Calculated properties

* ε-iron oxyhydroxide: a learned potential, at 300 K with vibrations, on a structure that the potential relaxed and DFT didn't mean atomic volume at room temperature from a machine-learned force field with lattice vibrations 8.23 A^3/atom; vs experiment: volume 8.19 Å³/atom (diffraction)
* ZrC (zirconium carbide) [No. 225]: a learned potential, at 300 K with vibrations, on a structure that the potential relaxed and DFT didn't mean atomic volume at room temperature from a machine-learned force field with lattice vibrations 12.94 A^3/atom; vs experiment: volume 12.98 Å³/atom (298 K, diffraction)
* BaZn2Ge2O7 [Cmcm]: a learned potential, at 300 K with vibrations, on a structure that the potential relaxed and DFT didn't mean atomic volume at room temperature from a machine-learned force field with lattice vibrations 15.03 A^3/atom
* Ga1 Pd3 [No. 140]: a learned potential, at 300 K with vibrations, on a structure that the potential relaxed and DFT didn't mean atomic volume at room temperature from a machine-learned force field with lattice vibrations 14.56 A^3/atom
* LuVC2 [P63/mmc]: a learned potential, at 300 K with vibrations, on a structure that the potential relaxed and DFT didn't mean atomic volume at room temperature from a machine-learned force field with lattice vibrations 11.51 A^3/atom
* Eu3 Mg1 O8 Si2 [No. 15]: a learned potential, at 300 K with vibrations, on a structure that the potential relaxed and DFT didn't mean atomic volume at room temperature from a machine-learned force field with lattice vibrations 12.77 A^3/atom
* Bi4 Dy4 Pd5 [No. 215]: a learned potential, at 300 K with vibrations, on a structure that the potential relaxed and DFT didn't mean atomic volume at room temperature from a machine-learned force field with lattice vibrations 23.20 A^3/atom
* RbSr2LuSi2O8 [P-3]: a learned potential, at 300 K with vibrations, on a structure that the potential relaxed and DFT didn't mean atomic volume at room temperature from a machine-learned force field with lattice vibrations 14.37 A^3/atom
* Ba1 Pd4 Sb12 [No. 204]: a learned potential, at 300 K with vibrations, on a structure that the potential relaxed and DFT didn't mean atomic volume at room temperature from a machine-learned force field with lattice vibrations 25.37 A^3/atom
* Cr1 Li1 Ni2 O4 [No. 139]: a learned potential, at 300 K with vibrations, on a structure that the potential relaxed and DFT didn't mean atomic volume at room temperature from a machine-learned force field with lattice vibrations 8.84 A^3/atom
* Ag4 Cu1 Dy1 Mg4 [No. 99]: a learned potential, at 300 K with vibrations, on a structure that the potential relaxed and DFT didn't mean atomic volume at room temperature from a machine-learned force field with lattice vibrations 18.65 A^3/atom
* B3 C1 Nb5 [No. 63]: a learned potential, at 300 K with vibrations, on a structure that the potential relaxed and DFT didn't mean atomic volume at room temperature from a machine-learned force field with lattice vibrations 12.25 A^3/atom
* Al3 B1 W2 Zr3 [No. 193]: a learned potential, at 300 K with vibrations, on a structure that the potential relaxed and DFT didn't mean atomic volume at room temperature from a machine-learned force field with lattice vibrations 16.58 A^3/atom
* Li1 Mn1 Ni2 O4 [No. 65]: a learned potential, at 300 K with vibrations, on a structure that the potential relaxed and DFT didn't mean atomic volume at room temperature from a machine-learned force field with lattice vibrations 9.10 A^3/atom
* Na2 Pb4 Tb1 Tl1 [No. 123]: a learned potential, at 300 K with vibrations, on a structure that the potential relaxed and DFT didn't mean atomic volume at room temperature from a machine-learned force field with lattice vibrations 27.53 A^3/atom
* CaCd3Ge4P8 [P-4]: a learned potential, at 300 K with vibrations, on a structure that the potential relaxed and DFT didn't mean atomic volume at room temperature from a machine-learned force field with lattice vibrations 22.92 A^3/atom
* orthorhombic Pd<sub>2</sub>Sn: a learned potential, at 300 K with vibrations, on a structure that the potential relaxed and DFT didn't mean atomic volume at room temperature from a machine-learned force field with lattice vibrations 16.45 A^3/atom
* K2 O5 Pb1 Sr2 [No. 12]: a learned potential, at 300 K with vibrations, on a structure that the potential relaxed and DFT didn't mean atomic volume at room temperature from a machine-learned force field with lattice vibrations 16.45 A^3/atom
* LaMgRh2 [Fm-3m]: a learned potential, at 300 K with vibrations, on a structure that the potential relaxed and DFT didn't mean atomic volume at room temperature from a machine-learned force field with lattice vibrations 18.90 A^3/atom
* KLaS<sub>2</sub> (potassium lanthanum sulfide) [No. 227]: a learned potential, at 300 K with vibrations, on a structure that the potential relaxed and DFT didn't mean atomic volume at room temperature from a machine-learned force field with lattice vibrations 28.44 A^3/atom; vs experiment: KLaS2 (R-3m): volume 28.79 Å³/atom (300 K, diffraction)
* B2 Co1 Nb1 [No. 62]: a learned potential, at 300 K with vibrations, on a structure that the potential relaxed and DFT didn't mean atomic volume at room temperature from a machine-learned force field with lattice vibrations 9.58 A^3/atom; vs experiment: volume 9.72 Å³/atom (diffraction)
* Mn1 Na2 O6 Te1 [No. 146]: a learned potential, at 300 K with vibrations, on a structure that the potential relaxed and DFT didn't mean atomic volume at room temperature from a machine-learned force field with lattice vibrations 12.02 A^3/atom
* Co3 Mn1 O4 [No. 65]: a learned potential, at 300 K with vibrations, on a structure that the potential relaxed and DFT didn't mean atomic volume at room temperature from a machine-learned force field with lattice vibrations 9.95 A^3/atom
* Ca3Au2Zn4Ga5 [Immm]: a learned potential, at 300 K with vibrations, on a structure that the potential relaxed and DFT didn't mean atomic volume at room temperature from a machine-learned force field with lattice vibrations 19.33 A^3/atom